Simulation summary

Within optB88-vdW, Sn1 Zn1 (space group #119) is found to have a lowest Γ-point phonon frequency excluding acoustic modes (imaginary reported as negative) of -46.10 1/cm.
B2 Fe1 Ni1 (space group #38) (under biaxial strain of +1% in the (001) plane, other dimensions fixed) was studied in DFT-PBEsol, where its net magnetic moment μ equals 0.24 μB per atom.
Within SevenNet-0 (machine-learned potential), BaZrS2F2 (space group P4mm) is found to have a cell volume per atom of 18.2 Å^3/atom.
zinc-blende GaN (space group #216) (+1.5% (001) biaxial strain) was studied in GFN1-xTB (tight binding), where its cell volume per atom equals 13.1 Å^3/atom. Experiment gives unstrained GaN (P63mc) a volume of 11.52 Å³/atom (diffraction).
C6 Cs2 Ir1 Li1 N6 (space group #225) was studied in GLLB-SC, where its calculated energy band gap equals 8.11 eV.
Br3 Ca1 Hg1 (space group #161) was studied in DFT-PBEsol, where its density of states within about 0.2 eV of the Fermi energy equals 0.471 states/eV per atom.
B1 In1 N1 P1 (space group #187) was studied in rVV10 (remark: doubtful), where its directional harmonic mean hole mass ⟨1/mh*⟩⁻¹ equals 0.224 m₀.
Within DFT-PBEsol, Si1 Zr2 (space group #140) (at the lattice parameters of Zr2Ga) is found to have a density of states within about 0.2 eV of the Fermi energy of 0.608 states/eV per atom.
Within RPBE, C1 Cd1 Ge1 O1 (space group #156) (remark: doubtful: it includes the strain energy of another functional's geometry) is found to have a ΔHf of 0.47 eV atom⁻¹.
Within vdW-DF, Mg1 O2 Sn1 (space group #99) is found to have a ΔHf of -1.97 eV atom⁻¹.
Within MACE-MPA-0+D3(BJ) (machine-learned potential), Ba2 Mn1 Mo1 O6 (space group #225) (+3% (001) biaxial strain) is found to have a cell volume per atom of 14.6 Å^3/atom. In the lab, unstrained Ba2 Mn1 Mo1 O6 (Fm-3m) shows a volume of 13.62 Å³/atom (diffraction).
Au3 Co3 Fe2 (space group #47) (P = 16 GPa) was studied in DFT-PBE, where its cell volume per atom equals 12.9 Å^3/atom.
Within MEAM (force field), hcp Co (space group #194) is found to have a cell volume per atom of 11.1 Å^3/atom. When Co (P63/mmc) is measured, the volume is 11.07 Å³/atom (diffraction).
B4 Ir5 (space group #194) (+3% (0001) biaxial strain) was studied in DFT-PBEsol, where its cell volume per atom equals 11.2 Å^3/atom.
Within WC, Mo1 N3 Ti2 (space group #164) (P = 1.5 GPa) is found to have a cell volume per atom of 9.5 Å^3/atom.
Pt3 S5 Se1 (space group #156) (+1.5% (0001) biaxial strain) was studied in rev-vdW-DF2 (remark: doubtful), where its density of states within about 0.2 eV of the Fermi energy equals 0.087 states/eV per atom.